Computed values

crystal, space group, system, theory, remark, volume per atom [Å^3/atom], experiment
Ca2BiPO6, Cmc2_1, -, DFT (r2SCAN), -, 14.1, -
ScPtAuAl, F-43m, -, MACE-MPA-0 (machine-learned potential), -, 17.0, -
CdGeO3, R-3c, at 20 GPa, rSCAN, -, 9.6, CdGeO3 (C2/c) at ambient pressure: volume 13.41 Å³/atom (diffraction)
C4N5S3, P-1, -1% isotropic strain within the (100) plane, r2SCAN+D3(BJ), -, 13.4, "unstrained C4N5S3 (P-1): volume 14.26 Å³/atom (293 K, diffraction)"
CrWN2, Cm, -0.75% biaxial strain in the (001) plane, CHGNet 0.3.0 (machine-learned potential), -, 9.4, -
Hf3TiRh4Si4, Pm, -, PET-OMat-S (machine-learned potential), -, 15.6, -
Sb2O2Se, Immm, -, MACE-MPA-0 (machine-learned potential), -, 21.3, -
MoPt, Pmma, -0.5% uniaxial strain along [100], DFT (r2SCAN), -, 15.1, -
W2GaC, R-3m, -, SevenNet-0 (machine-learned potential), doubtful: it relaxed to a cell whose proportions differ from the given one's by over 8%, 13.4, -
Ti6Tl2O, Fm-3m, -, hybrid DFT (HSE06), -, 16.1, -
InAu2SnBi, C2/m, -, MACE-MPA-0 (machine-learned potential), -, 26.1, -
Pb2HgSe2Te, Cm, -, DFT-PBEsol, -, 29.3, -
Cr3Co, Pm-3n, -0.8% [001] uniaxial strain, MEAM (force field), -, 12.2, -
GaCl3, P-1, external pressure of 2 GPa, r2SCAN+D3(BJ), -, 23.5, GaCl3 (C2/m) at ambient pressure: volume 29.31 Å³/atom (diffraction)
Hf2Ir2Co2InPb, P-4m2, -, DFT (r2SCAN), -, 16.7, -
MgZnZr2P4O16, C2/m, -, DFT-PBEsol, -, 12.0, -
Ta3VCo2, Fmm2, -, DFT (r2SCAN), -, 14.6, -
B1 MgTe, -, -, r2SCAN+D3(BJ), -, 25.7, MgTe (P63mc): volume 32.42 Å³/atom (diffraction)
YGe3, I4/mmm, -, hybrid DFT (HSE06), -, 20.0, -
Cs2Li4UO6, P-3m1, -, DFT-PBEsol, -, 14.5, -
Co2Rh3Al4, Pmmm, -, DFT-PBEsol, -, 15.9, -
Li2HfF6, P-31m, -, hybrid DFT (HSE06), -, 11.0, "volume 11.06 Å³/atom (293 K, diffraction)"
TiFeCoIn, F-43m, -, DFT-PBEsol, -, 13.3, -
Ga2TaSbO8, Cmmm, external pressure of 3 GPa, hybrid DFT (HSE06), -, 10.7, -
Mg2Pb3Se3S2, Imm2, +0.75% [100] uniaxial strain, hybrid DFT (HSE06), -, 25.0, -
Mg3Hg4Se2Te5, R3m, -, SevenNet-0 (machine-learned potential), -, 33.6, -
Al3Y3AgCuHg, P-6, -, DFT (r2SCAN), -, 20.9, -
SnHg2ZnTe4, R3m, -, DFT-PBEsol, -, 26.9, -
CH5NO2, Pc, -, HSE06+D3, doubtful: two programs disagree under rVV10, 8.6, -
LaSb, F-43m, -, DFT-PBEsol, -, 46.3, LaSb (Fm-3m): volume 34.35 Å³/atom (diffraction)
SrHfTeO6, P312, -, WC, -, 14.7, -
CuBSSe, Cc, -, DFT-PBEsol, -, 15.1, -